DFT results

In experiments on Ge (Fd-3m) at ambient pressure, the volume is 22.63 Å³/atom (298 K, diffraction).
Task: estimate the DFT (PBEsol) result for Ge (pressurized to 1 GPa).
Answer: volume per atom 22.5 Å^3/atom

Task: estimate the PET-OMAD-S (machine-learned potential) result for CsBiSe2 in R-3m.
Answer: volume per atom 33.0 Å^3/atom

In the lab, BN (F-43m) shows a volume of 5.91 Å³/atom (diffraction).
Q: What does GFN1-xTB (tight binding) give for BN in P$\bar{6}$m2?
A: The volume per atom is 9.3 Å^3/atom.

In the lab, ZrH2 (I4/mmm) shows a volume of 9.25 Å³/atom (diffraction).
Q: What does DFT (PBE) give for epsilon-ZrH2 in I4/mmm?
A: The volume per atom is 9.2 Å^3/atom.

When unstrained TiB2 (P6/mmm) is measured, the volume is 8.55 Å³/atom (diffraction).
Task: estimate the PET-MAD-S 1.6 (machine-learned potential) result for hexagonal TiB$_{2}$ (uniaxial strain ∥ [1$\bar{1}$00]: -2.4%).
Answer: volume per atom 8.4 Å^3/atom

When RbBr (Fm-3m) is measured, the volume is 40.65 Å³/atom (diffraction).
Q: What does DFT (PBEsol) give for B1 RbBr?
A: The volume per atom is 40.1 Å^3/atom.

Experiment gives unstrained Mg2Si (Fm-3m) a volume of 21.22 Å³/atom (diffraction).
Q: What does DFT-LDA give for the magnesium silicide Mg$_{2}$Si in Fm$\bar{3}$m (-0.8% (001) biaxial strain)?
A: The volume per atom is 20.2 Å^3/atom.

Measurements on HfSiS (P4/nmm) find a volume of 16.52 Å³/atom (diffraction).
Task: estimate the DFT (PBEsol) result for HfSiS in P4/nmm.
Answer: volume per atom 16.2 Å^3/atom

Q: What does PET-OMat-S (machine-learned potential) give for TiSiC2 in R3m (+1% uniaxial strain along [1-100])?
A: The volume per atom is 12.0 Å^3/atom.

Q: What does DFT (PBEsol) give for CSi$_{3}$ in P3m1?
A: The volume per atom is 14.3 Å^3/atom.

As measured, unstrained CdS (F-43m) has a volume of 24.81 Å³/atom (diffraction).
Task: estimate the DFT (PBEsol) result for zinc-blende CdS in F-43m (+3.6% uniaxial strain along [111]).
Answer: volume per atom 25.1 Å^3/atom

In experiments on Ti2CS (P63/mmc) at ambient pressure, the volume is 12.49 Å³/atom (diffraction).
Task: estimate the PET-OMat-S (machine-learned potential) result for Ti$_{2}$CS in P6$_{3}$/mmc (pressurized to 10 GPa).
Answer: volume per atom 11.9 Å^3/atom

Q: What does PET-OMat-S+D3(BJ) (machine-learned potential) give for the rubidium platinum selenide Rb$_{2}$PtSe$_{2}$ in Immm?
A: The volume per atom is 28.8 Å^3/atom.

In experiments on PtGa2 (Fm-3m), the volume is 17.21 Å³/atom (diffraction).
Task: estimate the r2SCAN meta-GGA result for fluorite-type PtGa$_{2}$ in Fm$\bar{3}$m.
Answer: volume per atom 17.4 Å^3/atom

Q: What does r2SCAN meta-GGA give for RuAgRh$_{2}$ intermetallic in P3m1?
A: The volume per atom is 14.5 Å^3/atom.

Experimentally, unstrained AlAs (F-43m) has a volume of 22.67 Å³/atom (diffraction).
Task: estimate the DFT (PBEsol) result for the aluminum arsenide AlAs (uniaxial strain ∥ [001]: +3%).
Answer: volume per atom 23.1 Å^3/atom